Formula & Symmetry & System & Method & Average volume per atom [Å³ per atom] & lab value \\
\hline
NiCrF5 & C2/c & - & r²SCAN+U & 12.2 & - \\
Fe3Se4 & I-42m & - & DFT (r2SCAN) & 23.6 & Fe3Se4 (C2/m): volume = 17.70 Å³/atom (diffraction) \\
Gd6MgSb2 & P-62m & - & DFT-PBE & 30.1 & - \\
monoclinic LiCuGa2O4 & Pc, #7 & - & r²SCANh & 11.2 & - \\
hexagonal Hf2NiP2 & P6_3/mmc, #194 & - & DFT (r2SCAN) & 15.5 & - \\
trigonal Na2NiN & P-3m1, #164 & - & DFT (r2SCAN) & 15.4 & - \\
orthorhombic Ba4As2O & Aem2, #39 & - & r²SCANh & 33.1 & - \\
tetragonal UAsTe & P4/nmm, #129 & - & DFT (r2SCAN) & 26.2 & volume = 25.36 Å³/atom (diffraction) \\
monoclinic Ac3NS3 & C2/m, #12 & - & DFT (r2SCAN) & 28.2 & - \\
W3O4F10 & P1 & - & r²SCAN+D4 & 14.5 & - \\
As2O3 & Cc & no spin & r²SCAN+rVV10 & 16.1 & As2O3 (P21/c): volume = 16.25 Å³/atom (100 K, diffraction) \\
monoclinic TeO2 & P2_1/c, #14 & - & DFT (r2SCAN) & 17.0 & TeO2 (P41212): volume = 14.70 Å³/atom (diffraction) \\
rhombohedral Fe2Co2Ga & R-3m, #166 & - & DFT (r2SCAN) & 11.7 & - \\
FeO & I4/mmm & - & r²SCAN+U & 10.4 & FeO (R-3m): volume = 10.04 Å³/atom (12 K, diffraction) \\
monoclinic Li3Ti4O9 & Cm, #8 & - & DFT (r2SCAN) & 9.9 & - \\
Rb3AlF6 & I4/m & - & DFT (r2SCAN) & 17.3 & - \\
rhombohedral CsLuTa2O7 & R3, #146 & - & DFT (r2SCAN) & 21.1 & - \\
cubic MgBe13 & Fm-3c, #226 & - & r²SCAN+rVV10 & 9.1 & - \\
CsTl3Cl4 & Im-3m & - & r²SCAN+rVV10 & 29.0 & - \\
tetragonal HfZrC2 & P4/mmm, #123 & - & DFT (r2SCAN) & 12.8 & - \\
orthorhombic Cs5S2Cl & P2_12_12_1, #19 & - & DFT (r2SCAN) & 41.6 & - \\
C15 TiFe2 & - & - & DFT-PBE & 12.8 & TiFe2 (P63/mmc): volume = 13.00 Å³/atom (diffraction) \\
ZrTaSi & I4/mmm & - & DFT-PBE & 18.3 & - \\
tetragonal TiNb3 & P4/mmm, #123 & no spin & DFT-PBE & 17.9 & - \\
monoclinic Tl2AgBiF6 & P2_1/c, #14 & - & DFT (r2SCAN) & 19.0 & - \\
orthorhombic CsK2TaS4 & Cmc2_1, #36 & - & DFT (r2SCAN) & 32.3 & - \\
triclinic MgScV2O6 & P1, #1 & - & r²SCAN+U & 10.4 & - \\
rhombohedral Zr2Pt3Al & R-3m, #166 & - & DFT (r2SCAN) & 17.1 & - \\
tetragonal USb2 & P4/nmm, #129 & - & DFT (r2SCAN) & 28.0 & volume = 26.59 Å³/atom (diffraction) \\
rhombohedral RbBiF6 & R-3, #148 & - & DFT (r2SCAN) & 16.7 & volume = 16.93 Å³/atom (diffraction) \\
triclinic CoNbF6 & P-1, #2 & - & r²SCAN+U & 13.8 & - \\
rhombohedral SrTeO3 & R3c, #161 & - & r²SCAN+rVV10 & 16.0 & SrTeO3 (C2): volume = 17.89 Å³/atom (295 K, diffraction) \\